crystal	space group	case	method	result	measured
MoSSe	P6₃mc	+0.8% uniaxial strain along [1-100]	PBE+D3(BJ)	lattice constant a 3.230 Å; lattice constant c 12.36 Å; density 6.190 g/cm³; mean distance to the nearest neighbour 2.444 Å; shortest distance from Mo to its first shell of neighbours 2.403 Å; longest distance from Mo to its first shell of neighbours 2.531 Å	-
Bi2SSeTe	-	sheet	PBE	lattice constant a 4.234 Å; mean distance to the nearest neighbour 2.918 Å; height between the outermost atoms 7.180 Å	-
Hf2Ag	Fmmm	-	PBE	lattice constant a 4.554 Å; lattice constant b 4.559 Å; lattice constant c 12.02 Å; density 12.38 g/cm³; mean distance to the nearest neighbour 3.021 Å	-
SrBaRu₂O₆	P4/mmm	-0.5% biaxial strain in the (001) plane	PBEsol	lattice constant a 3.927 Å; lattice constant c 7.912 Å; density 7.118 g/cm³; mean distance to the nearest neighbour 2.125 Å; shortest distance from Sr to its first shell of neighbours 2.740 Å; longest distance from Sr to its first shell of neighbours 2.777 Å	-
MgCo₂V₂O₈	C2/m	-	PBE+U	lattice constant a 10.01 Å; lattice constant b 6.029 Å; lattice constant c 5.846 Å; β of the conventional cell 123.0 °	-
Mg₅Zn₂O₇	C2/m	-	PBEsol	lattice constant a 9.461 Å; lattice constant b 4.226 Å; lattice constant c 6.687 Å; density 4.570 g/cm³; mean distance to the nearest neighbour 2.099 Å; β of the conventional cell 98.04 °	-
GdRu₁₂C₆	R3̄m	-	PBE+U	lattice constant a 9.935 Å; lattice constant c 8.155 Å	-
HfTi₃S₄O₄	Cmmm	-	PBE	lattice constant a 6.691 Å; lattice constant b 8.635 Å; lattice constant c 6.265 Å; density 4.719 g/cm³; mean distance to the nearest neighbour 2.141 Å	-
Sc11IrCo3	Fm-3m	-	PBE	lattice constant a 13.25 Å	-
PdAu₄Cu₃Sn₄	C2/m	-	PBE	lattice constant a 5.875 Å; lattice constant b 13.19 Å; lattice constant c 5.881 Å; density 11.39 g/cm³; mean distance to the nearest neighbour 2.729 Å; β of the conventional cell 93.36 °	-
ordered Hf₀.₅Zr₀.₅	Cmmm	-	PBE	lattice constant a 3.204 Å; lattice constant b 5.306 Å; lattice constant c 5.322 Å; density 9.900 g/cm³; mean distance to the nearest neighbour 3.099 Å	-
CuGaBr₄	-	2D sheet	PBEsol	lattice constant a 3.722 Å; lattice constant b 6.433 Å; mean distance to the nearest neighbour 2.536 Å; height between the outermost atoms 3.005 Å; shortest distance from Br to its first shell of neighbours 2.467 Å; longest distance from Br to its first shell of neighbours 2.642 Å	-
Pt2Mo-type VNi₂	-	-	PBE	lattice constant a 2.536 Å; lattice constant b 3.562 Å; lattice constant c 7.613 Å; density 8.128 g/cm³; mean distance to the nearest neighbour 2.523 Å; shortest distance from Ni to its first shell of neighbours 2.520 Å	a = 2.559, b = 3.549, c = 7.641 Å (diffraction, on the paper's own axes)
BeGa2O4	P21/m	+2.4% biaxial strain in the (001) plane	PBE	lattice constant a 8.026 Å; lattice constant b 3.114 Å; lattice constant c 7.748 Å; density 4.233 g/cm³; mean distance to the nearest neighbour 1.759 Å; shortest distance from Ga to its first shell of neighbours 1.831 Å	-
HfSTe	-	sheet	PBE	lattice constant a 3.800 Å; mean distance to the nearest neighbour 2.665 Å; height between the outermost atoms 3.194 Å; shortest distance from Te to its first shell of neighbours 2.905 Å; longest distance from Te to its first shell of neighbours 2.905 Å	-
zinc blende Si₀.₅Ge₀.₅	-	-1% uniaxial strain along [111]	PBEsol	lattice constant a 5.545 Å; density 3.924 g/cm³; mean distance to the nearest neighbour 2.392 Å; shortest distance from Si to its first shell of neighbours 2.392 Å; longest distance from Si to its first shell of neighbours 2.404 Å; mean transverse strain 0.177 %	-
Ga₄Sb₃Bi	P4̄m2	-	PBE	lattice constant a 4.462 Å; lattice constant c 12.42 Å; density 5.729 g/cm³; mean distance to the nearest neighbour 2.711 Å	-
Hf₄CN₂	Cmme	-	r2SCAN	lattice constant a 6.423 Å; lattice constant b 9.142 Å; lattice constant c 6.422 Å; density 13.28 g/cm³; mean distance to the nearest neighbour 2.235 Å; shortest distance from Hf to its first shell of neighbours 2.185 Å	-
Ni8SiGe7	Pm	+1.6% biaxial strain in the (001) plane	PBEsol	lattice constant a 5.404 Å; lattice constant b 3.470 Å; lattice constant c 11.22 Å; density 7.940 g/cm³; mean distance to the nearest neighbour 2.328 Å; shortest distance from Ni to its first shell of neighbours 2.275 Å	-
BaCaNb₂O₆	P4/mmm	at 10 GPa	r2SCAN	lattice constant a 3.986 Å; lattice constant c 7.958 Å; density 6.031 g/cm³; mean distance to the nearest neighbour 2.141 Å	-
Y₂ScAlN₄	P2/m	at 2 GPa	r2SCAN	lattice constant a 5.635 Å; lattice constant b 3.249 Å; lattice constant c 5.667 Å; density 5.213 g/cm³; mean distance to the nearest neighbour 2.254 Å; shortest distance from Sc to its first shell of neighbours 2.246 Å	-
wurtzite boron phosphide	-	at 5 GPa	LDA	lattice constant a 3.131 Å; lattice constant c 5.199 Å; density 3.143 g/cm³; mean distance to the nearest neighbour 1.923 Å; shortest distance from P to its first shell of neighbours 1.923 Å; longest distance from P to its first shell of neighbours 1.944 Å	BP (sphalerite, F-43m) at ambient pressure: density 2.97 g/cm³ (theoretical (X-ray) density)
Ti3GeO8	Pm	-1% uniaxial strain along [010]	PBEsol	lattice constant a 5.780 Å; lattice constant b 3.689 Å; lattice constant c 8.918 Å; density 3.007 g/cm³; mean distance to the nearest neighbour 1.817 Å; shortest distance from Ge to its first shell of neighbours 1.753 Å	-
Pt₃PdSi₄	Pm	+1.2% biaxial strain in the (100) plane	PBEsol	lattice constant a 5.515 Å; lattice constant b 3.609 Å; lattice constant c 6.030 Å; density 11.12 g/cm³; mean distance to the nearest neighbour 2.424 Å; shortest distance from Pd to its first shell of neighbours 2.423 Å	-